Simulation summary

When SnMgS₂ in P3m1 is calculated with DFT-HSE06, the calculated lowest direct bandgap is 2.189 eV.

When AlInAsSb in Pmm2 ([010] axis strained uniaxially by -1.2%) is calculated with MS2, the calculated lowest direct bandgap is 0.568 eV.

When Pt₂ZrSSe₅ in P3m1 is calculated with HSE06+D3(BJ), the calculated lowest direct bandgap is 1.320 eV.

We ran DFT-r2SCAN on Ir₃Rb₂CsS₆ in Cm ((001) biaxial strain, ε = +1%) and found that its calculated lowest direct bandgap is 1.670 eV.

When Na2SrGeCl6 in R3 (on the lattice of Ag2SrGeCl6) is calculated with DFT-HSE06, the calculated lowest direct bandgap is 5.105 eV.

We ran DFT-HSE06 on K2PbSe2O8 in R-3m (-2.4% biaxial strain in the (11-20) plane, other dimensions held) and found that its calculated lowest direct bandgap is 5.736 eV.

We ran DFT-r2SCAN on AlIn₃O₆ in P-6m2 and found that its calculated lowest direct bandgap is 2.192 eV.

We ran DFT-HSE06 on cubic perovskite BZO ([001] axis strained uniaxially by +1%) and found that its calculated lowest direct bandgap is 4.889 eV. In experiments on unstrained BaZrO3 (cubic perovskite, Pm-3m), the smallest direct gap is 4.86 eV (UV-visible transmittance).